First-principles data

plattnerite (lead dioxide), -0.75% uniaxial strain along [100] by GGA-PBEsol => strain energy 0.131 meV per atom, axial stress under uniaxial loading (tensile positive) -0.405 GPa
zirconium triselenide (ZrSe3) (P21/m), +1% uniaxial strain along [010] by rVV10 => calculated band gap E_g 0.23 eV [measured: unstrained ZrSe3 (ZrSe3 type, P21/m): optical gap = 1.2 eV (optical absorption)]
Sc2LaNi (P4mm) by r²SCAN => in-plane ρλ product 12.58 10⁻¹⁶ Ω m², c-axis resistivity scaling figure of merit (ρ_0λ) 24.20 10⁻¹⁶ Ω m²
Cs2NaZnF6 (Fm-3m), at 4 GPa by vdW-DF-C09 (remark: without LO-TO splitting) => ω_max(Γ) 443 cm-1
BaSrMo2O8 (Pm), +1.6% biaxial strain in the (100) plane by GGA-PBEsol => average volume per atom 16.2 A^3/atom
Ca2Zn2AsS2Cl (Imm2) by PET-MAD-S 1.6 (machine-learned potential) (remark: without LO-TO splitting) => ω_max(Γ) 429 cm-1
alpha-V2O5 (Pmmn), +2.25% shear strain between [010] and [100] by GGA-PBEsol => strain energy 0.849 meV per atom, shear stress component 0.955 GPa
TiAgCo4 (F-43m) by DFT-LDA => DOS within ~0.2 eV of E_F 1.511 states/eV per atom, spin polarisation in the vicinity of the Fermi level -64.43 %, maximum spin magnetic moment on a single atom 1.195 Bohr magnetons
MnCo2Pd (P4mm), at 6 GPa by AM05 => calculated band gap E_g 0.00 eV
SrZnOTe (P63mc) by GGA-PBEsol => lowest zone-centre optic mode frequency (negative when imaginary) 41.35 cm-1, mean electronic dielectric constant ε_∞ 6.197, mean long-wavelength refractive index 2.490
C11b Cr2Al, +1.6% biaxial strain in the (110) plane by MS2 => DOS within ~0.2 eV of E_F 0.701 states/eV per atom, mean magnitude of the group velocity on the Fermi surface 3.345 10⁵ m/s, strain energy 7.598 meV per atom, mean in-plane stress σ_∥ (positive = tensile) 6.057 GPa
Mo2TiSi3 (Amm2), -1.5% uniaxial strain along [010] by MACE-MPA-0 (machine-learned potential) => strain energy 3.998 meV per atom, axial stress under uniaxial loading (tensile positive) -6.034 GPa
cubic double perovskite barium zinc tungstate, +2.4% biaxial strain in the (110) plane by HSE => calculated direct gap E_g,dir 4.536 eV, strain energy 11.92 meV per atom, mean in-plane stress σ_∥ (positive = tensile) 5.723 GPa
AuGeSiP3 (Cm) by OFR2 => calculated band gap E_g 0.00 eV
Cd3Zr (P4/mmm) by r²SCAN => average volume per atom 21.1 A^3/atom [measured: volume = 20.99 Å³/atom (diffraction)]
MgHgZn2Te4 (I-42m) by HSE => E_f -0.63 eV per atom
Ag (Fm-3m), -0.8% uniaxial strain along [111] by CHGNet 0.3.0 (machine-learned potential) => strain energy 0.216 meV per atom, axial stress under uniaxial loading (tensile positive) -0.370 GPa
SbP3O4F4 (P1) by rev-vdW-DF2 (remark: doubtful: it includes the strain energy of another functional's geometry) => E_f -1.97 eV per atom
CaMg2P2O8 (P-3), on the lattice of SrMg2P2O8 by r²SCAN => total (electronic + ionic) dielectric constant 7.0
LiScAgAl (F-43m) by MACE-MPA-0 (machine-learned potential) (remark: without LO-TO splitting) => ω_max(Γ) 360 cm-1
BaLa2Ni (R3m) by LAK => calculated band gap E_g 0.00 eV
strontium gallate (SrGa2O4) (Fd-3m) by HSE06+BSE => n(589 nm) with excitonic effects 2.048
Cs2Rb2Br3I (Cmmm) by AM05 => E_f -1.95 eV per atom
3R-molybdenum disulfide (R3m), +2% uniaxial strain along [1-100] by HSE06+D3 => calculated direct gap E_g,dir 2.168 eV, strain energy 4.651 meV per atom, axial stress under uniaxial loading (tensile positive) 4.344 GPa
Li2SrI4 (C2/m) by GGA-PBEsol => E_f -1.58 eV per atom
Hf2N2S (P-3m1) by GGA-PBEsol => lowest zone-centre optic mode frequency (negative when imaginary) 120.4 cm-1, mean phonon thermal conductivity κ_ph at a temperature of 300 K 13.80 W/mK, in-plane (⊥ c) lattice thermal conductivity at room temperature 16.49 W/mK, c-axis phonon thermal conductivity κ_ph at room temperature 8.414 W/mK, orientation-averaged phonon thermal conductivity at room temperature for isotopically pure material 14.01 W/mK
RuCoNiAl3 (P4mm), -1% biaxial strain in the (110) plane by HSE03 => calculated band gap E_g 0.00 eV
wurtzite indium phosphide, -4.5% biaxial strain in the (10-10) plane by GW (G0W0@r2SCAN) => calculated direct gap E_g,dir 1.356 eV [measured: InP (P63mc): band gap = 1.42 eV (nanostructure, 300 K, photoluminescence)]
Zn4Si3GeN8 (P1) by HSE (remark: doubtful: it includes the strain energy of another functional's geometry) => E_mix (ref. ZnSiN2 and ZnGeN2, both Pna21) 3.937 meV per atom
ordered Mg0.5Zn0.5Te (P-4m2) by HSE => lowest zone-centre optic mode frequency (negative when imaginary) 45.07 cm-1
Lu3ScN2O3 (Cm) by r2SCAN+D3(BJ)-ATM => mean electronic dielectric constant ε_∞ 5.071, mean long-wavelength refractive index 2.252
ordered NbAs0.25P0.75 (C2), -0.75% biaxial strain in the (001) plane by HSE12s => calculated band gap E_g 0.00 eV